At the PET-OMat-S (machine-learned potential) level, trigonal NbSiC2 (P3m1, trigonal) (remark: without LO-TO splitting) shows a maximum zone-center phonon frequency (no LO-TO splitting) of 702 1/cm.
According to DFT (PBE), orthorhombic ordered NbAs0.5P0.5 (Imm2, orthorhombic) (+1% uniaxial strain parallel to [100]) has a lowest zone-center optical phonon frequency (negative if imaginary) of 152.8 1/cm.
According to HSE06@PBE, rhombohedral ordered LiTa0.5Nb0.5O3 (R3, rhombohedral) ((11-20) plane strained biaxially by -1.5%) has a calculated minimum direct band gap of 5.535 eV.
According to DFT (PBEsol), monoclinic zirconium tantalum carbide ZrTa5C6 (C2/m, monoclinic) has a DOS near EF (about ±0.4 eV) of 0.308 states/eV per atom.
According to AM05, GeSn2N4 (P21/m) (-1% uniaxial strain along [001]) (remark: doubtful) has a reciprocal of the direction-averaged inverse hole effective mass of 5.104 mₑ.
At the DFT (PBEsol) level, rhombohedral ZrSi2N4 (R3m, rhombohedral) (+3.6% (0001) biaxial strain, out-of-plane dimension fixed) (remark: doubtful) shows a calculated minimum direct band gap of 2.025 eV.
At the DFT (PBEsol) level, WMoSi2C4 (P3m1) (P3m1 order with 20% unlike pairs) shows a unit-cell parameter a of 3.092 Å, a unit-cell edge length c of 11.02 Å, a theoretical density of 6.993 g/cm³ and a mean nearest-neighbour (NN) spacing of 1.918 Å.
According to DFT (PBE), triclinic YInGeSiO7 (P1, triclinic) has a calculated VBM–CBM gap of 3.10 eV.
At the DFT (PBEsol) level, rhombohedral ZnGeAs2 (R3m, rhombohedral) shows a DOS near EF (about ±0.2 eV) of 0.160 states/eV per atom and an average electron speed at the Fermi level of 4.880 10⁵ m/s.
According to r2SCAN meta-GGA, Bi2Te3-type In2Te3 (R-3m, rhombohedral) has a DOS near EF (about ±0.2 eV) of 0.225 states/eV per atom.
According to MACE-MPA-0 (machine-learned potential), fluorite IrO2 (Fm-3m) has a total-energy difference E − E_Pa-3 of 282.4 meV atom⁻¹.
At the WC level, AgLiNb2O6 (R3) (on the lattice of NaLiNb2O6) shows a me* of 1.27 mₑ.
According to SevenNet-l3i5 (machine-learned potential), tetragonal SnCSi6 (P-42m, tetragonal) (+2.25% uniaxial strain parallel to [001]) has an E_strained − E_unstrained of 1.963 meV atom⁻¹ and a uniaxial tensile stress (negative in compression) of 1.505 GPa.
According to DFT (PBE), orthorhombic Ti-Nb-Cu-Al compound TiNbCu4Al2 (Pmm2, orthorhombic) (remark: doubtful: it includes the strain energy of another functional's geometry) has a heat of formation of -0.13 eV atom⁻¹.
At the SevenNet-l3i5 (machine-learned potential) level, rhombohedral silver scandium fluoride AgScF4 (R-3m, rhombohedral) shows a heat of formation of -2.94 eV atom⁻¹.
According to PBE+D3(BJ), tetragonal ordered Cd0.5Zn0.5SnO2 (P4mm, tetragonal) (under 1.5 GPa pressure) has a unit-cell parameter a of 3.973 Å, a unit-cell edge length c of 15.69 Å, a theoretical density of 6.426 g/cm³, a mean nearest-neighbour (NN) spacing of 2.168 Å, a minimum distance from Cd to its nearest neighbors of 2.175 Å and a first-shell Cd bond distance (max.) of 2.183 Å.
According to WC, a sheet of CuCrO4 has a vacuum work function of 7.10 eV.
According to Tersoff (force field), rhombohedral Si3C (R3m, rhombohedral) (-1% uniaxial strain parallel to [0001]) has a lowest zone-center optical phonon frequency (negative if imaginary) of 232.3 1/cm.
At the DFT (PBE) level, y-Y2Si2O7 (under uniaxial strain of +2% in the [100] direction, other dimensions fixed) shows a me* of 0.48 mₑ.
At the DFT-LDA level, trigonal magnesium zinc bismuth iodide MgZnBiI (P3m1, trigonal) shows an average volume per atom of 33.4 Å^3/atom.
According to WC, LiF (Fm-3m) (-0.8% uniaxial strain along [001]) (remark: doubtful) has a reciprocal of the direction-averaged inverse hole effective mass of 2.421 mₑ.
According to DFT (PBE), a 2D sheet of PtPdSe2S2 (+0.5% uniaxial strain along the shortest lattice vector) (remark: doubtful) has an electron affinity χ of 4.43 eV.
According to DFT (PBEsol), tetragonal ordered Na0.5Li0.5H (P4/mmm, tetragonal) has a unit-cell parameter a of 3.155 Å, a unit-cell edge length c of 4.449 Å, a theoretical density of 1.198 g/cm³, a mean nearest-neighbour (NN) spacing of 2.224 Å, a minimum distance from H to its nearest neighbors of 2.224 Å and a first-shell H bond distance (max.) of 2.231 Å.
Experiment gives unstrained MnPS3 (C2/m) a band gap of 3.0 eV. At the TASK level, MnPS3 (C2/m) (+2.4% biaxial strain in the (001) plane, other dimensions held) shows a calculated minimum direct band gap of 2.548 eV.
At the vdW-DF-C09 level, orthorhombic Ir-Ag-Cu-In compound IrAgCuIn (Pmmm, orthorhombic) ((001) plane strained biaxially by -2.25%) shows an average volume per atom of 15.3 Å^3/atom.
According to GFN1-xTB (tight binding), monoclinic palladium nickel silicide PdNi3Si4 (Pm, monoclinic) ((100) plane strained biaxially by +2.25%) (remark: doubtful: it relaxed to a cell whose proportions differ from the given one's by over 8%) has an E_strained − E_unstrained of 4.774 meV atom⁻¹ and an average of the two in-plane principal stresses (tension taken as positive) of 1.745 GPa.
According to SCAN, orthorhombic iron cobalt fluoride FeCoF4 (Cmmm, orthorhombic) (under uniaxial strain of -2.4% in the [010] direction, other dimensions fixed) has a magnetization M of 0.17 μ_B/atom.
At the BLYP level, cubic RbCdF3 (Pm-3m) (on the lattice of KCdF3) shows a lowest zone-center optical phonon frequency (negative if imaginary) of 83.90 1/cm.
According to DFT-LDA, rhombohedral SrBiFeMnO6 (R3, rhombohedral) (-3% uniaxial strain parallel to [0001]) has a calculated VBM–CBM gap of 0.00 eV.
According to DFT-LDA, BaPbZr2O6 (P4/mmm) (-3% uniaxial strain along [110]) has a me* of 0.46 mₑ.
At the optB88-vdW level, HgZnSe2 (P3m1) (remark: doubtful) shows an elastic stiffness constant C44 of 12.71 GPa, a Voigt-Reuss-Hill Poisson ratio ν_VRH of 0.393, a longitudinal acoustic velocity (polycrystalline average) of 3.382 km/s, an aggregate shear-wave velocity VS of 1.420 km/s and a Debye temperature ΘD from the average sound velocity of 160.4 K.
According to DFT (PBEsol), monoclinic ZrHfSiO6 (P2, monoclinic) (under 2 GPa pressure) has a unit-cell parameter a of 5.661 Å, a lattice parameter b of 6.358 Å, a unit-cell edge length c of 5.681 Å, a theoretical density of 3.587 g/cm³, a mean nearest-neighbour (NN) spacing of 1.760 Å and a minimum distance from O to its nearest neighbors of 1.621 Å.